| Crystal | Symmetry | lab value | Theory | Result |
|---|---|---|---|---|
| Ag2O | P4_2/mmc | - | GGA-PBE | total magnetic moment per atom 0.0 μ_B/atom |
| Y2Ni2Al | Immm | - | r²SCAN | ΔHf -0.5 eV atom⁻¹ |
| Ag2Ni2TiO5 | Pm | - | r²SCAN+U | calculated direct band gap 1.04 eV |
| Fe2O4Zn | P4_122 | Fe2O4Zn (Fd-3m): volume = 10.74 Å³/atom (diffraction) | r²SCAN+U | volume 11 Å³ per atom |
| Fe3Se5S | P2/m | - | r²SCAN | bulk modulus B 128 GPa |
| CaO2Pd | C2/m | - | r²SCAN+rVV10 | total magnetic moment per atom 0.0 μ_B/atom |
| Ca4Ga3 | P4/mmm | - | r²SCAN | total magnetic moment per atom 0.1 μ_B/atom |
| CsAgF2 | I4/mcm | - | HSE | calculated direct band gap 3.17 eV |
| AsBr2CdRb3 | R3m | - | r²SCAN | mass density 3.89 g/cc; atomization energy per atom 2.61 eV atom⁻¹ |
| F2LiNa | R-3m | - | r²SCAN | total magnetic moment per atom 0.0 μ_B/atom |
| MoCoP | Pnma | - | GGA-PBE | total magnetic moment per atom 0.0 μ_B/atom |
| ThUC2 | I41/amd | - | r²SCAN | total magnetic moment per atom 0.0 μ_B/atom |